## h-BN-like AlN with 16.7% In substitution on the cation sublattice, layers constrained to be planar, in-plane lattice fixed to that of wurtzite (0001) at -3% biaxial strain, one Al40In8N48 special quasirandom structure
LDA results
remark: not checked against measurements
a-axis lattice parameter: 3.059 Å
unit-cell edge c: 5.420 Å

## wurtzite GaN with Mg on 8.33% of the cation sites and Si on 8.33% of the cation sites, (0001) film at 0% biaxial strain, one quasi-random Ga40Mg4Si4N48 cell
GGA-PBEsol results
remark: not checked against measurements
a-axis lattice parameter: 3.176 Å
unit-cell edge c: 5.172 Å

## Ni2Si (dinickel silicide) [Pnma]
r²SCAN results
a-axis length: 4.942 Å
b-axis length: 3.697 Å
unit-cell edge length c: 7.008 Å
lab value: a = 4.99, b = 3.72, c = 7.06 Å (diffraction, on the paper's own axes)

## HfO2:(La,Nb) in the polar Pca2₁ phase, on 6.25% and 6.25% of cation sites respectively, (001) growth plane, +2% biaxial strain, disorder represented by a single quasi-random Hf28La2Nb2O64 supercell
r²SCAN results
remark: not checked against measurements
a-axis lattice parameter: 5.382 Å
b-axis length: 5.172 Å
unit-cell edge c: 5.047 Å

## layered hexagonal (held flat) AlN with Sc on 4.17% of the cation sites, stress-free, one quasi-random Al46Sc2N48 cell
r²SCAN results
a-axis lattice parameter: 3.311 Å
unit-cell edge c: 4.157 Å

## Mg-Si codoped zincblende AlN with 16.7% and 16.7% of the cations replaced, respectively, fully relaxed Al32Mg8Si8N48 supercell, one special quasi-random structure
GGA-PBEsol results
remark: not checked against measurements
a-axis lattice parameter: 4.389 Å

## (Al, F) co-doped rutile TiO2 with 1 Al replacing Ti and 1 F replacing O in 8 formula units, lowest-energy ordering identified, epitaxial (110) film strained biaxially by +2%, P1, parent rutile axes with a ≤ b
GGA-PBEsol results
remark: not checked against measurements
cell length a: 4.600 Å
cell length b: 4.603 Å
cell parameter along the c axis: 2.993 Å
V per formula unit: 31.68 Å^3
maximum lattice angle deviation from 90°: 0.8 degrees

## HfO2:(Ga,Nb) in the polar Pca2₁ phase, on 12.5% and 12.5% of cation sites respectively, fully relaxed Hf24Ga4Nb4O64 supercell, one special quasi-random structure
LDA results
remark: not checked against measurements
a-axis lattice parameter: 5.189 Å
b-axis length: 4.924 Å
unit-cell edge c: 4.966 Å

## polar o-Hf0.5Zr0.5O2 with 6.25% of the cations replaced by Zn and 3.12% of the O sites left vacant as compensation, fully relaxed Hf15Zr15Zn2O62 supercell, one special quasi-random structure
GGA-PBEsol results
remark: not checked against measurements
a-axis lattice parameter: 5.219 Å
b-axis length: 5.038 Å
unit-cell edge c: 5.073 Å

## polar orthorhombic (space group No. 29) ZrO2 co-substituted with La (3.12% of cation sites) and Al (3.12% of cation sites) plus compensating O-site vacancies (1.56% of O sites), fully relaxed Zr30LaAlO63 supercell, one special quasi-random structure
r2SCAN+rVV10 results
remark: not checked against measurements
a-axis lattice parameter: 5.270 Å
b-axis length: 5.047 Å
unit-cell edge c: 5.100 Å

## wurtzite Ga0.75Sc0.25N with 12.5% La on the cation sublattice, fully relaxed Ga30Sc12La6N48 supercell, one special quasi-random structure
LDA results
remark: not checked against measurements
a-axis lattice parameter: 3.350 Å
unit-cell edge c: 5.208 Å

## rs-GaN with 4.17 cation% Zn and 4.17 cation% Zr, fully relaxed Ga44Zn2Zr2N48 supercell, one special quasi-random structure
r2SCAN+rVV10 results
remark: not checked against measurements
a-axis lattice parameter: 4.237 Å

## Pb4Pt [P4/nbm]
r²SCAN results
a-axis length: 6.750 Å
unit-cell edge length c: 6.058 Å
lab value: a = 6.66, c = 5.97 Å

## Zr-substituted perovskite SrTiO3 (1 Zr on Ti sites per 4 formula units), film orientation: (111), biaxial strain: 0%, SG: P1, axes: pseudocubic, a ≤ b ≤ c
r2SCAN+rVV10 results
remark: not checked against measurements; for one orientation of the dopants
cell length a: 3.941 Å
cell length b: 3.941 Å
cell parameter along the c axis: 3.981 Å
V per formula unit: 61.82 Å^3
mean interoctahedral B–X–B bond angle: 167.1 degrees
maximum lattice angle deviation from 90°: 0.3 degrees

## perovskite SrTiO3 with 1 Sr replaced by La and 1 Ti by Al in a supercell of 4 formula units, lowest arrangement found, (110) film clamped to the lattice of SrRuO3, space group P1, pseudocubic axes a ≤ b
r2SCAN+rVV10 results
remark: not checked against measurements; for one orientation of the dopants; its symmetry isn't settled
cell length a: 3.869 Å
cell length b: 3.871 Å
cell parameter along the c axis: 3.910 Å
V per formula unit: 58.54 Å^3
mean interoctahedral B–X–B bond angle: 172.2 degrees
maximum lattice angle deviation from 90°: 1.2 degrees

## polar o-ZrO2 with 9.38% of the cations replaced by Co and 4.69% of the O sites left vacant as compensation, fully relaxed Zr29Co3O61 supercell, one special quasi-random structure
r²SCAN results
remark: not checked against measurements
a-axis lattice parameter: 5.252 Å
b-axis length: 5.062 Å
unit-cell edge c: 5.119 Å

## polar o-Hf0.25Zr0.75O2 with 12.5% of the cations replaced by Gd and 3.12% of the O sites left vacant as compensation, fully relaxed Zr21Hf7Gd4O62 supercell, one special quasi-random structure
HSE06 results
remark: not checked against measurements; the polar phase is strongly distorted; a more distorted form of the stress-free polar phase is lower
a-axis lattice parameter: 5.261 Å
b-axis length: 5.126 Å
unit-cell edge c: 5.131 Å

## rock-salt AlN with 18.8% of the cations replaced by Ca and 6.25% of the N atoms removed for charge neutrality, fully relaxed Al39Ca9N45 supercell, one special quasi-random structure
r²SCAN results
remark: not checked against measurements
a-axis lattice parameter: 4.279 Å

## wurtzite AlN with In on 4.17% of the cation sites, stress-free, one quasi-random Al46In2N48 cell
r2SCAN+rVV10 results
remark: not checked against measurements
a-axis lattice parameter: 3.121 Å
unit-cell edge c: 5.006 Å

## rutile cell of 8 TiO2 formula units in which hafnium replaces 1 of the titanium atoms, coherent (110) epilayer on RuO2, space group P1, axes referred to the ideal rutile cell, a ≤ b
LDA results
remark: not checked against measurements; for one orientation of the dopants
cell length a: 4.481 Å
cell length b: 4.481 Å
cell parameter along the c axis: 3.077 Å
V per formula unit: 30.89 Å^3
maximum lattice angle deviation from 90°: 0.9 degrees

## Cu (copper)
r²SCAN results
a-axis length: 3.576 Å
lab value: a = 3.615 Å (291 K, X-ray diffraction)

## PdTa [P4/nmm]
GGA-PBEsol results
a-axis length: 3.279 Å
unit-cell edge length c: 5.996 Å

## ZrO2:(In,Ta) in the polar Pca2₁ phase, on 3.12% and 3.12% of cation sites respectively, fully relaxed Zr30InTaO64 supercell, one special quasi-random structure
r2SCAN+rVV10 results
remark: not checked against measurements
a-axis lattice parameter: 5.269 Å
b-axis length: 5.057 Å
unit-cell edge c: 5.081 Å

## perovskite BaZrO3, (111) film at +2% biaxial strain, space group R-3c, pseudocubic axes a ≤ b ≤ c
LDA results
remark: not checked against measurements
cell length a: 4.180 Å
cell length b: 4.180 Å
cell parameter along the c axis: 4.180 Å
V per formula unit: 72.95 Å^3
mean interoctahedral B–X–B bond angle: 170.4 degrees
maximum lattice angle deviation from 90°: 1.4 degrees